Task: estimate the HSE06 result for tetragonal CsMg4Bi3 (space group #123).
Answer: computed band-gap energy 1.14 eV

Q: What does PBEsol give for Sr3Ag2Cd2P4 (space group P-3m1)?
A: The elastic modulus C44 is 34.02 GPa, the ν_VRH is 0.245, the polycrystalline longitudinal elastic wave velocity v_l is 4.554 km/s, the aggregate shear-wave velocity V_S is 2.647 km/s and the Debye temperature derived from elastic moduli is 308.5 K.

Q: What does MS-PBEl give for cubic MgSc2Ga (space group #225)?
A: The average DOS within approximately ±0.2 eV of the Fermi level is 0.686 states/eV per atom and the avg. Fermi velocity v_F is 2.957 10⁵ m/s.

Q: What does PBEsol give for Al2B3N5 (space group Imm2) (+1% biaxial strain in the (001) plane) (remark: without LO-TO splitting)?
A: The highest optical phonon frequency at Γ is 1032 cm⁻¹.

Task: estimate the r²SCAN result for monoclinic KRbMg3GeP4 (space group #3) (-2.4% uniaxial strain along [001]) (remark: without LO-TO splitting).
Answer: highest optical phonon frequency at Γ 382 cm⁻¹

Task: estimate the HSE06 result for rhombohedral In2Ga3NAs4 (space group #160) (+1% biaxial strain in the (0001) plane).
Answer: strain energy 2.315 meV per atom and ⟨σ_∥⟩ (tension positive) 1.646 GPa

Q: What does LDA give for Ti4GaSn (space group P-6m2)?
A: The average DOS within approximately ±0.2 eV of the Fermi level is 1.065 states/eV per atom.

Q: What does r²SCAN give for orthorhombic Ba4Li3AgSb4 (space group #44)?
A: The mean atomic volume is 32.0 Å^3/atom.

Q: What does HISS give for MgHg3RhNi (space group C2/m)?
A: The mean atomic volume is 19.9 Å^3/atom.

Q: What does SevenNet-0 (machine-learned potential) give for Zr6Cr3Ir2Pd (space group Cmmm)?
A: The shear modulus (VRH average) is 51.41 GPa, the VRH-averaged elastic modulus E is 142.4 GPa, the ν_VRH is 0.385, the polycrystalline longitudinal elastic wave velocity v_l is 5.394 km/s, the aggregate shear-wave velocity V_S is 2.334 km/s and the Debye temperature derived from elastic moduli is 302.3 K.

Task: estimate the r²SCAN result for rhombohedral Sc2AsS (space group #166).
Answer: average DOS within approximately ±0.2 eV of the Fermi level 0.373 states/eV per atom, avg. Fermi velocity v_F 6.306 10⁵ m/s, ħω_p (directional average) 4.956 eV, intraband plasma frequency ω_p (E ∥ ab) 4.875 eV, Drude plasma energy ħω_p along the c axis 5.115 eV and ρ × λ (directional average) 14.13 10⁻¹⁶ Ω m²

Q: What does optB88-vdW give for monoclinic In3GaNSb3 (space group #6)?
A: The average DOS within approximately ±0.2 eV of the Fermi level is 0.311 states/eV per atom.

Task: estimate the PBEsol result for monoclinic NaAgFeBr4 (space group #10).
Answer: average DOS within approximately ±0.4 eV of the Fermi level 0.466 states/eV per atom, spin polarization ratio near the Fermi energy -99.94 %, shear modulus (VRH average) 9.67 GPa, VRH-averaged elastic modulus E 25.51 GPa, largest normal-mode wavenumber at the simulation cell's Brillouin-zone center 189.1 cm⁻¹ and max. atomic spin moment m_s 3.504 μB

Task: estimate the rev-vdW-DF2 result for trigonal Ba2SrTe3 (space group #164).
Answer: computed lowest direct bandgap 2.119 eV

Q: What does LDA give for monoclinic BaTaNbO6 (space group #8) (+0.75% uniaxial strain along [001])?
A: The strain energy is 0.393 meV per atom and the σ (uniaxial, tension positive) is 1.068 GPa.

Q: What does evGW0@r2SCAN give for rhombohedral AlBN2 (space group #160) (+0.75% shear strain between [1-100] and [0001])?
A: The computed lowest direct bandgap is 5.493 eV.

Q: What does HSEsol give for SrYCuS3 (space group Cmcm)?
A: The computed band-gap energy is 2.19 eV.

Q: What does vdW-DF-cx give for orthorhombic YAlO3 (space group #26)?
A: The effective mass of electrons is 0.88 m0.

Task: estimate the LDA result for rhombohedral Zn3S2Se (space group #160) (+1.5% biaxial strain in the (0001) plane).
Answer: mean atomic volume 20.4 Å^3/atom

Q: What does PET-OMAD-S (machine-learned potential) give for rhombohedral ordered Hg0.25Cd0.75S0.5Se0.5 (space group #160)?
A: The elastic modulus C44 is 12.89 GPa, the ν_VRH is 0.375, the polycrystalline longitudinal elastic wave velocity v_l is 3.553 km/s, the aggregate shear-wave velocity V_S is 1.591 km/s and the Debye temperature derived from elastic moduli is 179.1 K.

Q: What does r²SCAN give for monoclinic CsRbAuP (space group #11)?
A: The avg. distance from Rb to its 15 NNs is 3.898 Å.

Task: estimate the r²SCAN result for trigonal La3Mg2Ga (space group #164).
Answer: average DOS within approximately ±0.2 eV of the Fermi level 0.973 states/eV per atom, shear modulus (VRH average) 23.39 GPa, VRH-averaged elastic modulus E 58.64 GPa, elastic modulus C11 80.40 GPa, elastic modulus C12 24.48 GPa and elastic modulus C13 14.36 GPa

Q: What does PET-OMAD-S (machine-learned potential) give for InB3Sb2As2 (space group Cm)?
A: The shear modulus (VRH average) is 52.23 GPa, the VRH-averaged elastic modulus E is 130.7 GPa, the ν_VRH is 0.252, the polycrystalline longitudinal elastic wave velocity v_l is 5.128 km/s, the aggregate shear-wave velocity V_S is 2.955 km/s and the Debye temperature derived from elastic moduli is 367.7 K.

Task: estimate the HSE06 result for tetragonal Li2ZnGeTe4 (space group #82).
Answer: mean atomic volume 29.9 Å^3/atom

Task: estimate the SevenNet-l3i5 (machine-learned potential) result for rhombohedral Mg2AsSbO6 (space group #148).
Answer: elastic modulus C44 42.45 GPa, ν_VRH 0.288, polycrystalline longitudinal elastic wave velocity v_l 6.537 km/s, aggregate shear-wave velocity V_S 3.567 km/s and Debye temperature derived from elastic moduli 514.2 K

Q: What does r²SCAN give for triclinic TaW4 (space group #2)?
A: The cell parameter a is 2.769 Å, the lattice constant b is 4.507 Å, the unit cell dimension c is 6.945 Å, the theoretical density is 18.74 g/cm³, the average nearest-neighbor distance is 2.738 Å and the avg. distance from Ta to its 8 NNs is 2.773 Å.

Q: What does HSE06 give for SrMgBr2 (space group R-3m)?
A: The computed lowest direct bandgap is 1.614 eV, the hole effective mass (harmonic mean over directions) is 0.500 m0, the elastic modulus C11 is 15.09 GPa, the elastic modulus C12 is 3.16 GPa, the elastic modulus C13 is 0.49 GPa and the elastic modulus C33 is 2.55 GPa.

Q: What does PBEsol give for monoclinic Mg2C3 (space group #12)?
A: The computed lowest direct bandgap is 2.403 eV.

Task: estimate the GW (G₀W₀@r2SCAN) result for rhombohedral AuSbF6 (space group #148).
Answer: computed band-gap energy 2.94 eV

Q: What does PBEsol give for monoclinic ordered CdSnS1.5Se0.5 (space group #8)?
A: The shear modulus (VRH average) is 11.04 GPa, the VRH-averaged elastic modulus E is 30.18 GPa, the ν_VRH is 0.367, the polycrystalline longitudinal elastic wave velocity v_l is 3.070 km/s and the aggregate shear-wave velocity V_S is 1.408 km/s.

Task: estimate the BEEF-vdW result for hexagonal Ti3Ir2NiAl3 (space group #189) (+1.5% biaxial strain in the (0001) plane).
Answer: mean atomic volume 15.2 Å^3/atom

Task: estimate the HSEsol result for rhombohedral LiN3 (space group #166) (remark: without LO-TO splitting).
Answer: highest optical phonon frequency at Γ 2370 cm⁻¹
Measurements on LiN3 (C2/m) find a highest zone-centre phonon of 2092 cm⁻¹ (infrared-active asymmetric azide stretch).